Calculated properties

Formula  Symmetry  System  Method  Remark  Result  experiment
HgCd3S2Se2  Pmm2  -  PET-MAD-S 1.6+D3(BJ) (machine-learned potential)  without LO-TO splitting  highest Γ-point phonon frequency 268 cm⁻¹  -
magnesium zinc oxide MgZn3O4  Cm  -  PBEsol  -  formation energy per atom -1.76 eV per atom  -
CdI2-type MgBr2  P-3m1  -1% biaxial strain in the (0001) plane  PBE+D3(BJ)  -  lowest optical phonon frequency at Γ (imaginary shown as negative) 93.53 cm⁻¹; mean electronic dielectric constant ε∞ 3.456  -
vanadium tantalum molybdenum carbide V2TaMoC4  C2/m  -  LDA (VWN)  -  DOS within ~0.2 eV of EF 0.461 states/eV per atom  -
ε-iron  -  -  PBEsol  without LO-TO splitting  highest Γ-point phonon frequency 341 cm⁻¹  -
C7Si  P3m1  -  PBE  -  B0 333 GPa  -
Ba2OI2  Cmmm  -  PBE  -  theoretical density 4.951 g/cm^3; mean distance to the closest neighbouring atom 3.075 Å; a-axis lattice constant 6.194 Å; lattice parameter b 15.10 Å; lattice constant c 3.905 Å; mean bond length between the I site and its 12 nearest neighbours 3.865 Å  -
EuPtAlZn2 intermetallic  Imm2  -  MACE-MPA-0 (machine-learned potential)  -  B0 65 GPa  -
bcc gold  -  -  revPBE  -  mean atomic volume 18.7 Å³/atom  Au (Fm-3m): volume 16.88 Å³/atom (293 K, diffraction)
Sc3AlN4  R-3m  -0.5% uniaxial strain along [11-20]  PET-OMat-S (machine-learned potential)  -  mean atomic volume 10.7 Å³/atom  -
HFeO2  Pmn2_1  +6.75% shear, axes [100] and [001]  MACE-MPA-0 (machine-learned potential)  -  strain energy Es 6.808 meV atom⁻¹; shear stress component 3.704 GPa  -
ReSSe  R3m  -  rev-vdW-DF2  without LO-TO splitting  highest Γ-point phonon frequency 360 cm⁻¹  -